1. GeHf2O6 in C222: HSEsol calculated bandgap 5.9 eV
2. W₃MoSSe₇ in P3m1, +2% (0001) biaxial strain: GFN1-xTB (tight binding) calculated bandgap 1.0 eV
3. YAuO₂ in P6₃/mmc: GW (G0W0 from PBE) calculated bandgap 3.8 eV
4. Zr₂SnHfO₈ in I4̄2m: HSE06 hybrid DFT calculated bandgap 5.3 eV
5. ScTiTaO6 in P42nm, on the lattice of AlTiTaO6: HSE06 hybrid DFT calculated bandgap 4.1 eV
6. ordered AlP₀.₂As₀.₈ in I4̄, -1.5% (001) biaxial strain: r2SCAN+D4 calculated bandgap 1.7 eV
7. RuFe3C4 in R3: GLLB-SC calculated bandgap 0.5 eV
8. BN in P6̄m2, +2% (0001) biaxial strain: r2SCAN+rVV10 calculated bandgap 4.8 eV [experimental value: unstrained BN (P-6m2): optical gap = 6.04 eV (deep-UV cryogenic micro-photoluminescence of the exciton)]
9. Ti₂W₂NiCu₃ in I4mm: vdW-DF calculated bandgap 0.0 eV
10. ordered W₀.₅Mo₀.₅Si₂ in P2, +4.5% [100] uniaxial strain: GGA-PBEsol calculated bandgap 0.0 eV
11. Hf3Si3N8 in C2, on the lattice of Si3Ge3N8: HSE06@PBE calculated bandgap 2.6 eV
12. Ge2Bi2Te5 in R3m: PBE0 calculated bandgap 0.9 eV
13. LiInPI in R3m: HSE06@PBE calculated bandgap 1.3 eV
14. ZnSiN₂ in P3m1, +3.6% (0001) biaxial strain: r2SCAN meta-GGA calculated bandgap 0.6 eV
15. VRu2IrO8 in Imm2, at 10 GPa: revPBE calculated bandgap 0.0 eV
16. In in I4₁/amd: GGA-PBE calculated bandgap 0.0 eV [experimental value: In (phase not stated): band gap = 0 eV (a metal, no gap)]
17. In4O4SeS in P-6m2, -1% biaxial strain in the (0001) plane: PBE0 calculated bandgap 0.6 eV
18. LiCu3O2 in R-3m, at 2.5 GPa: GW (G0W0 from PBE) calculated bandgap 1.8 eV
19. PbCdSSe in P6₃mc, -0.75% [0001] uniaxial strain: WC calculated bandgap 1.0 eV
20. Be₂ZnCdO₄ in Pm: HSE06@PBE calculated bandgap 3.1 eV
21. PtSSe in P1̄: GGA-PBE calculated bandgap 0.0 eV
22. ordered Hf₀.₂₅Zr₀.₇₅N in P6̄m2, (0001)-plane biaxial strain: -2.25%, cell clamped out of plane: DFT-LDA calculated bandgap 0.0 eV
23. ordered ZnSe₀.₂₅S₀.₇₅ in P4̄3m: GGA-PBEsol calculated bandgap 1.8 eV
24. elpasolite Cs₂LiLaCl₆, +0.75% shear deformation between [001] and [110]: HSE06 hybrid DFT calculated bandgap 6.3 eV